Simulation summary

formula; space group; case; theory; remark; result; measured
Fe2CoNi3B6; Amm2, no. 38; point defect Pd_{Ni} (site 2 of 2), site fraction 1/6; r2SCAN; doubtful: it includes the strain energy of another functional's geometry; substitution energy 1.20 eV; -
Hg6Si2O7; C2/m; Zn substituting for Hg (site 2 of 2), 1 in 12; PBEsol; -; substitution energy -0.73 eV; -
CuAl2-type CrSb2; I4/mcm; (101) surface, 10.8 Å film; CHGNet 0.3.0 (machine-learned potential); -; surface formation energy 0.16 J m-2; -
CdCu3O4; P3m1, no. 156; neutral point defect V_{Cu} (site 3 of 3), 32-atom supercell, referenced to the pure elements; MACE-MPA-0 (machine-learned potential); -; ΔEf 1.53 eV; -
In2Al3Sb5; Cm; neutral In interstitial, 30-atom cell; PBE; -; maximum atomic displacement in the host lattice 0.315 Å; -
IrO2; P4_2/mnm, no. 136; point defect N_{O}, site fraction 1/16; PBE; -; substitution energy 1.79 eV; -
YN; -; (001) film, about 15 Å thick; LDA (VWN); doubtful: the gap is so narrow that the bands may be crossed or inverted; theoretical minimum vertical band gap 0.060 eV; -
BiSb3Te4Se2; -; freestanding sheet; LDA; doubtful: it includes the strain energy of another functional's geometry; mixing energy relative to isostructural Bi2Te2Se and Sb2Te2Se sheets 5.011 meV atom⁻¹; -
Au4PbGe; I-4m2, no. 119; -; r2SCAN; doubtful: the k-mesh, or the interpolation on it, may be too coarse; average nearest-neighbor distance ⟨dNN⟩ 2.934 Å; -
AuCr2GaO4; C2/m; Rh substituting for Cr, under -1% of biaxial strain in the (001) plane (on the ordered crystal's own axes), 25% Rh; optB88-vdW; not the ground state; "density of states N(E) averaged over approximately EF ± 0.4 eV 0.182 states/eV per atom; spin polarization near the Fermi level 21.78 %; total magnetic moment per cell 8.67 μ_B; highest spin moment of any atom 2.626 μ_B"; -
Pt4S2SbSe5; P3m1, no. 156; two widely spaced dopants; PET-MAD-S 1.6 (machine-learned potential); doubtful: it includes the strain energy of another functional's geometry; pair interaction energy (negative = attractive) -0.245 eV; -
PbHg2Zn3Se6; Cm, no. 8; -; PBE; -; "a-axis lattice constant 15.32 Å; lattice parameter b 4.165 Å; lattice parameter c 11.26 Å; β (conventional cell) 111.9 degrees"; -
CsCl-type YRh; -; (110) slab, d_slab = 4.8 Å; PBE; doubtful: it includes the strain energy of another functional's geometry; surface formation energy 1.11 J m-2; -
LaYCo4Au4As4; Pm, no. 6; -; PET-OMat-S (machine-learned potential); -; cell volume per atom 17.6 A^3/atom; -
calcite-type VBO3; -; -; PBE; -; magnetic moment per atom 0.40 μB/atom; saturation moment per atom 0.362 μB (single crystal, static magnetisation)
W3Se5S; -; freestanding sheet; SCAN; doubtful; ionisation energy 5.23 eV; -
In2Ga2As3Sb; Amm2; -; LDA; -; "G_Hill 31.27 GPa; modulus of elasticity (Hill average) 80.15 GPa; ν_VRH 0.281; Vickers hardness predicted by an empirical model 4.722 GPa; vL (polycrystal) 4.256 km s⁻¹; vt (polycrystal) 2.347 km s⁻¹"; -
C49 HfSi2; Cmcm, no. 63; neutral point defect V_{Hf}, hafnium-rich, 30 atoms/cell; MACE-MPA-0 (machine-learned potential); -; ΔEf 3.66 eV; -
SbNi2AlO6; R3, no. 146; point defect Zn_{Al}, site fraction 1/4; LDA; doubtful; total magnetic moment per cell 1 μ_B; -
MgHg4S5; I-4m2, no. 119; -; MACE-MPA-0 (machine-learned potential); -; bulk modulus 49 GPa; -
Ni3Sn; Pmmn; (100) surface, 6.3 Å film; PBEsol; doubtful; density of states N(E) averaged over approximately EF ± 0.2 eV 1.129 states/eV per atom; -
Hf2Zr4Ni3Pt3Ge6; P-4m2, no. 115; -; LDA; -; theoretical band gap 0.44 eV; -
CaFCl; -; neutral point defect V_{Ca} (next to 6 Cl) in a sheet, calculated in a cell of 36 atoms; PBE+D3; -; "total magnetic moment per cell 0.000 μ_B; highest spin moment of any atom 0.000 μ_B"; -
behierite (BTaO4); -; -; MACE-MPA-0 (machine-learned potential); -; heat of formation -2.85 eV atom⁻¹; -
CrGeTe2; Pnnm, no. 58; (001) slab, d_slab = 8.2 Å; vdW-DF-cx; doubtful: it includes the strain energy of another functional's geometry; surface formation energy 0.63 J m-2; -
Sb; -; (11-20)-cut slab, approximately 9 Å thick, with Bi on the outermost Sb sites; PBE; -; theoretical band gap 0.00 eV; -
PdSi; P4/nmm; (001) surface, 20.1 Å film; r2SCAN; -; work function φ 4.02 eV; -
Sr2PdO3; Immm, no. 71; (001) slab, d_slab = 12.7 Å; r2SCAN; -; ionisation energy 2.97 eV; -
SnPtS2Se2; C2/m; sheet, 1 layer; PBE+D3(BJ); -; cleaving energy 0.37 J m-2; -
Co4C; Pm-3m, no. 221; -; optB88-vdW; -; magnetic moment per atom 1.05 μB/atom; -
Si3Sn2Ge; Cm; -; r2SCAN; doubtful: it includes the strain energy of another functional's geometry; heat of formation 0.11 eV atom⁻¹; -
HfSn3Se8; P-3m1, no. 164; freestanding sheet, thickness 1 layer; PBE+D3(BJ); -; ionisation energy 5.97 eV; -